Fe1 Ni1 Te2(11-20) (P-3m1) (7.8-Å-thick slab) was studied in DFT-PBEsol (remark: doubtful), where its surface formation energy equals 0.75 J/m2.

In the lab, LaNbO4 (C2/c) shows a band gap of 4.35 eV (monoclinic fergusonite, powder, UV-vis diffuse reflectance). Within DFT-PBE, monoclinic LaNbO4 is found to have a calculated widest DOS gap near the Fermi level E_F of 4.135 eV and a calculated highest occupied to lowest unoccupied eigenvalue gap of 4.135 eV.

A neutral Zn vacancy (site 1 of 2) in Mg2CdZnO4 (P1) (32-atom cell) was studied in DFT-PBE, where its total spin magnetic moment of the cell equals 1.999 μ_B and its largest local magnetic moment (spin contribution) equals 0.419 μ_B.

Neutral V_{In} (site 2 of 5) in As4 In5 P1 (Cm) (30-atom simulation cell, with respect to the elemental phases) was studied in DFT-r2SCAN (remark: doubtful), where its defect formation energy equals 3.80 eV.

When GaP (P63mc) is measured, the band gap is 2.19 eV (nanostructure, film, 10 K, photoluminescence excitation). 2H-GaP(10-10) (13.3-Å-thick slab) was studied in PBEsol+SOC, where its calculated band gap equals 1.27 eV.

Neutral Ge_{i} in Ge1 O4 Si1 (C2221) (24-site supercell) was studied in DFT-HSE06, where its calculated widest DOS gap near the Fermi level E_F equals 3.592 eV and its calculated highest occupied to lowest unoccupied eigenvalue gap equals 3.592 eV.

Neutral Pb_{Se} in Pb2 S1 Se1 (R-3m) (52-site supercell) was studied in DFT-PBEsol, where its mean radial displacement of the defect's first coordination shell (positive outward) equals 0.054 angstrom and its largest host-atom relaxation distance equals 0.059 angstrom.

Bi_{As} (site 2 of 3) in Al1 As3 Ga5 P3 (Pm) (1 in every 6 substituted) was studied in DFT-r2SCAN, where its a-axis lattice constant equals 6.884 angstrom, its unit-cell parameter b equals 3.972 angstrom, its unit cell dimension c equals 9.719 angstrom, its average nearest-neighbor distance at the 4-coordinate dopant site equals 2.609 angstrom and its change in average atomic volume equals 2.998 %.

Neutral V_{Ga} in Al1 Ga1 N2 (P3m1) (36-site supercell) was studied in DFT-PBEsol (remark: doubtful: the moment doesn't fit the electron count, so bands are partly filled on this k-mesh), where its total spin magnetic moment of the cell equals 2.12 μ_B and its largest local magnetic moment (spin contribution) equals 0.396 μ_B.

In experiments on AlP (zincblende, F-43m), the band gap is 2.52 eV (300 K, indirect). wurtzite AlP (P63mc) was studied in mBJ, where its calculated widest DOS gap near the Fermi level E_F equals 2.700 eV and its calculated highest occupied to lowest unoccupied eigenvalue gap equals 2.700 eV.

Neutral Ga_{P} (next to 4 Ga) in Ga2 In1 P3 (P63mc) (36-site supercell) was studied in DFT-r2SCAN (remark: doubtful), where its total spin magnetic moment of the cell equals 0.251 μ_B and its largest local magnetic moment (spin contribution) equals 0.020 μ_B.

In1 N2 Sc1 (P3m1) was studied in DFT-PBEsol, where its calculated band gap equals 1.44 eV.

Within WC, neutral V_{Sn} in Ge3 Si2 Sn1 (P3m1) (24-atom simulation cell, with respect to the elemental phases) (remark: doubtful: it includes the strain energy of another functional's geometry) is found to have a defect formation energy of 1.64 eV.

Within HSE06@PBE, the (11-20) surface of TlNaF2 (R-3m) (7.0 Å film) is found to have a calculated min. direct gap of 4.119 eV.

Within DFT-PBEsol, I substituting for Se in a sheet of GaSe (1 in 18) (remark: doubtful) is found to have an energy of substitution of 1.53 eV.

Cl_{S} in Al2 C1 S1 (R3m) (1 in every 7 substituted) was studied in DFT-PBEsol, where its a-axis lattice constant equals 3.428 angstrom, its unit cell dimension c equals 18.21 angstrom, its average nearest-neighbor distance at the 4-coordinate dopant site equals 2.523 angstrom and its change in average atomic volume equals 0.274 %.

The (100) surface of AuCuSn8 (C222) (9.7 Å film) was studied in WC, where its density of states N(E) averaged over approximately E_F ± 0.2 eV equals 0.484 states/eV per atom.

Within DFT-r2SCAN, the (100) surface of HfWO4 (Pmn21) (6.1 Å film) (remark: doubtful: it includes the strain energy of another functional's geometry) is found to have a surface formation energy of 1.06 J/m2.

Within DFT-PBEsol, a (0 0 1) slab of stranskiite (CuZn2As2O8) (18.8-Å-thick slab) is found to have a calculated band gap of 0.66 eV.

Co2 Fe1 Si6(10-10) (P-3m1) (9.8-Å-thick slab) was studied in WC (remark: doubtful), where its density of states N(E) averaged over approximately E_F ± 0.2 eV equals 0.645 states/eV per atom.

Ga1 In1 Se2 (R3m) was studied in DFT (LDA), where its shear modulus (VRH average) equals 19.17 GPa, its Young's modulus E in the Hill approximation equals 48.36 GPa, its elastic stiffness coefficient c11 equals 82.08 GPa, its elastic stiffness coefficient c12 equals 25.77 GPa and its elastic stiffness coefficient c13 equals 16.83 GPa.

Al2 In1 O6 Sc1(0 0 1) (P21/c) (10.3-Å-thick slab) was studied in DFT-r2SCAN, where its CBM depth below vacuum equals 4.61 eV.

Within vdW-DF-C09, Bi_{Mo} in Mo1 Se2 (P63/mmc) (biaxial ε_∥ = -3% on (0001), doping level 1/8) (remark: doubtful) is found to have a total spin magnetic moment of the cell of 0.001 μ_B and a largest local magnetic moment (spin contribution) of 0.000 μ_B.

Within RPBE, Ba1 O6 Sn1 Sr1 Ti1 (Pmm2) (remark: doubtful: it includes the strain energy of another functional's geometry) is found to have an E_form of -2.39 eV atom⁻¹.

C_{N} (next to 6 In) in In3 N4 Y1 (Pm-3m) (with 25% carbon) was studied in DFT-r2SCAN, where its a-axis lattice constant equals 4.766 angstrom, its average nearest-neighbor distance at the 6-coordinate dopant site equals 2.383 angstrom and its change in average atomic volume equals 2.132 %.

Within vdW-DF-cx, a 2D sheet of In2 Se1 Te1 (Cm) (1-layer-thick film) (remark: doubtful) is found to have a CBM depth below vacuum of 4.03 eV.

Within WC, Al2 Cu1 Ru1 (Amm2) is found to have a density of states N(E) averaged over approximately E_F ± 0.4 eV of 0.328 states/eV per atom.

Within HSEsol, Ge3 Si4 Sn1 (P3m1) is found to have a calculated widest DOS gap near the Fermi level E_F of 0.475 eV and a calculated highest occupied to lowest unoccupied eigenvalue gap of 0.475 eV.

Within HSE06@PBE, a sheet of Sn2SSe (Pmc21) (2 layers) (remark: doubtful) is found to have a CBM depth below vacuum of 3.37 eV.

Within DFT-PBE, Sb_{S} (site 2 of 3) in B2 K3 Na3 S6 (P-1) (1 in every 12 substituted) is found to have a total spin magnetic moment of the cell of 1 μ_B and a largest local magnetic moment (spin contribution) of 0.272 μ_B.

H_{O} in Cu2 O1 Se1 (P-4m2) (doped with 25% hydrogen, biaxially strained by -1.6% in the ordered crystal's own (001) plane) was studied in vdW-DF-C09, where its density of states N(E) averaged over approximately E_F ± 0.4 eV equals 0.418 states/eV per atom.

B3 Ga1 In2 N3 P3 (P31m) was studied in DFT-r2SCAN, where its hole conductivity effective mass (directional harmonic mean) equals 0.335 m0, its shear modulus (VRH average) equals 93.23 GPa, its Young's modulus E in the Hill approximation equals 231.3 GPa, its highest Γ-point phonon frequency of the simulation cell equals 892.1 cm⁻¹ and its energy of mixing ΔE_mix (reference states: InBNP and GaBNP, both in space group P3m1) equals -3.165 meV/atom.